compound	symmetry	case	method	remark	result	experiment
ordered Ga0.125Al0.875P	P-42m, no. 111	neutral Al vacancy (V_Al) (site 3 of 4), 64 atoms per supercell	r2SCAN	-	total magnetic moment per cell 3 Bohr magnetons; largest atomic spin magnetic moment 0.360 Bohr magnetons	-
Sn3Ge4	Cm, no. 8	neutral Ge antisite on the Sn site (Ge_Sn) (site 1 of 6), 42-atom cell, Sn-rich growth conditions	rev-vdW-DF2	doubtful: it includes the strain energy of another functional's geometry	defect formation enthalpy ΔHf -0.30 eV	-
ordered In0.5Ga0.5S0.5Se0.5(110) slab	Pmn21, no. 31	11.8 Å thick film	HSEsol	doubtful: the cells may differ in a second way, such as a distortion that only some of them made, so their differences needn't come from the stated change	electron affinity 3.62 eV	-
Cd5ZnTe6	R3, no. 146	S on the Te site (S_Te) (site 4 of 4), 1 out of 12	HSE06	-	theoretical largest eigenvalue gap in the neighborhood of the Fermi level 1.578 eV; theoretical energy of the lowest unoccupied state relative to the highest occupied state 1.578 eV	-
tetragonal indium monotelluride	-	P on the Te site (P_Te), 1 out of 16	r2SCAN+rVV10	doubtful	total magnetic moment per cell 0.166 Bohr magnetons; largest atomic spin magnetic moment 0.028 Bohr magnetons	-
Rb2NaTiF6	Fm-3m	-	PBEsol+DMFT	-	maximum PM-phase persistent d-shell moment 0.975 Bohr magnetons; largest instantaneous d-shell magnetic moment 1.212 Bohr magnetons	-
Co3Ni(0001) slab	P63/mmc, no. 194	7.9 Å thick film	HSE06	doubtful: it includes the strain energy of another functional's geometry	specific surface energy 1.48 J/m2	-
RuCo4Ni	Amm2	(110) surface, 4.3 Å film	WC	-	density of states within about 0.2 eV of the Fermi energy 1.526 states/eV per atom; spin polarization near the Fermi level -42.62 %; largest atomic spin magnetic moment 1.973 Bohr magnetons	-
epsilon-molybdenum(VI) oxide	-	Ga on the Mo site (Ga_Mo), 1 out of 8	rVV10	-	theoretical largest eigenvalue gap in the neighborhood of the Fermi level 1.247 eV; theoretical energy of the lowest unoccupied state relative to the highest occupied state 1.247 eV	undoped MoO3 (orthorhombic alpha-MoO3, Pnma): band gap 3.2 eV
La6NO5	C2/m	neutral O vacancy (site 2 of 3), 36-atom cell, from the pure elements	PBEsol	-	defect formation enthalpy ΔHf 6.68 eV	-
ScMo2Al4	I4/mmm	(101) surface, 4.1 Å film	HSE06	doubtful: it includes the strain energy of another functional's geometry	specific surface energy 1.78 J/m2	-
CuFe2S3	Pnma	(010) surface, 9.6 Å film	r2SCAN	-	E_vac − EF 5.30 eV	-
ordered YOBr0.5I0.5	P4mm, no. 99	-	LDA	-	lowest q = 0 optical phonon frequency ν_opt (minus sign if imaginary) 67.20 cm-1	-
Ti6C5O(010) slab	C2/m, no. 12	13.6 Å thick film	PBEsol	-	specific surface energy 4.25 J/m2	-
MoSi2-type Ti2Pd	I4/mmm	-	r2SCAN+D3(BJ)+SOC	-	density of states within about 0.4 eV of the Fermi energy 0.693 states/eV per atom	-
HfSe(100) slab	I41md, no. 109	8.8 Å thick film	TASK	-	E_vac − EF 3.80 eV	-
Fe3Al2	Fdd2	(100) surface, 6.4 Å film	HSE06	-	theoretical band gap Eg 0.00 eV	-
HfO2	P42/nmc	(101) surface, 14.6 Å film	r2SCAN	-	VBM depth below vacuum 7.05 eV	-
Mg2WO5	Cmcm, no. 63	S on the O site (S_O) (3-fold site), 1 out of 30	SCAN+rVV10	-	theoretical largest eigenvalue gap in the neighborhood of the Fermi level 2.273 eV; theoretical energy of the lowest unoccupied state relative to the highest occupied state 2.273 eV	-
Au4Cu2Zn3(001) slab	C2/m, no. 12	5.9 Å thick film	BEEF-vdW	-	E_vac − EF 4.85 eV	-
Y2Pt9Ag	P4/mmm	-	r2SCAN	-	density of states within about 0.4 eV of the Fermi energy 0.763 states/eV per atom	-
Pt3AgCu8	C2/m, no. 12	-	PET-OMat-S (machine-learned potential)	-	lowest q = 0 optical phonon frequency ν_opt (minus sign if imaginary) 55.58 cm-1	-
Mg2SiO4 (magnesium orthosilicate)	P-3m1, no. 164	Re on the Mg site (Re_Mg) (site 1 of 2), 1 out of 8	LDA	-	total magnetic moment per cell 1 Bohr magnetons; largest atomic spin magnetic moment 0.838 Bohr magnetons	-
Fe5Sn(110) slab	C2/m, no. 12	14.2 Å thick film	HSE06	-	density of states within about 0.2 eV of the Fermi energy 0.277 states/eV per atom; spin polarization near the Fermi level -25.31 %; largest atomic spin magnetic moment 3.104 Bohr magnetons	-